{"formula": "CrO2V", "sg": "R-3m, No. 166", "xc": "r2SCAN+SOC", "remark": "not the ground state", "DOS within ~0.2 eV of EF [states/eV per atom]": 0.675, "maximum atom-resolved spin moment [Bohr magnetons]": 3.046, "max. abs. orbital moment on a single atom [Bohr magnetons]": 0.026}
{"formula": "Nb7Ta4", "sg": "P-1, No. 2", "case": "under biaxial strain of -1% in the (001) plane", "xc": "BEEF-vdW", "DOS within ~0.4 eV of EF [states/eV per atom]": 1.420}
{"formula": "Al5NbNiTa", "sg": "Pmm2, No. 25", "xc": "DFT-HSE06", "DOS within ~0.2 eV of EF [states/eV per atom]": 0.483}
{"formula": "C28H26Pb2", "sg": "P-1", "xc": "r2SCAN+D3(BJ)", "V/N [Å3/atom]": 10.4}
{"formula": "Au2CdGeSe4", "sg": "Amm2", "xc": "DFT-r2SCAN", "V/N [Å3/atom]": 26.4}
{"formula": "GeTa8", "sg": "I4/mmm, No. 139", "case": "cell parameters taken from Ta8In", "xc": "r2SCAN+SOC", "DOS within ~0.2 eV of EF [states/eV per atom]": 0.928}
{"formula": "Pt3Ni4Ge4", "sg": "P3m1", "case": "+0.8% uniaxial strain along [0001]", "xc": "DFT-r2SCAN", "mean lateral strain ε_lat [%]": -0.246}
{"formula": "C24H12Cl4N4O2S8", "sg": "P-1, No. 2", "xc": "r2SCAN+D3(BJ)", "lowest q = 0 optical phonon frequency ν_opt (minus sign if imaginary) [1/cm]": 34.42}
{"formula": "molybdic anhydride", "sg": "Cmcm, No. 63", "case": "-0.5% [010] uniaxial strain", "measured": "unstrained MoO3 (Pnma): volume = 12.68 Å³/atom (293 K, diffraction)", "xc": "BEEF-vdW", "remark": "doubtful: it relaxed to a cell whose proportions differ from the given one's by over 8%", "V/N [Å3/atom]": 14.1}
{"formula": "C10H4Cl2N4Se4", "sg": "P21/c, No. 14", "case": "cell parameters taken from C10H4Cl2N4S4", "xc": "r2SCAN+D3(BJ)", "electron band mass [m0]": 0.68}
{"formula": "C8H2F4Se4", "sg": "C2/m, No. 12", "case": "at a pressure of 4.5 GPa", "xc": "PET-MAD-S 1.6+D3(BJ) (machine-learned potential)", "V/N [Å3/atom]": 14.2}
{"formula": "FeGeNi6", "sg": "P4/mmm, No. 123", "case": "+1.6% [001] uniaxial strain", "xc": "SCAN", "net magnetic moment μ [μ_B/atom]": 0.79}
{"formula": "ordered Si0.5Ge0.5", "sg": "P-4m2, No. 115", "xc": "PET-OMat-S (machine-learned potential)", "V/N [Å3/atom]": 22.0}
{"formula": "Ba3Ge3Pb2SnSr3", "sg": "C2, No. 5", "xc": "DFT-HSE06", "ΔEf [eV/atom]": -0.65}
{"formula": "In2Mg2PdPtZr2", "sg": "P-4m2, No. 115", "xc": "DFT-r2SCAN", "ΔEf [eV/atom]": -0.56}
{"formula": "Cd5HgS5Te", "sg": "P3m1, No. 156", "xc": "Stillinger-Weber (force field)", "V/N [Å3/atom]": 26.2}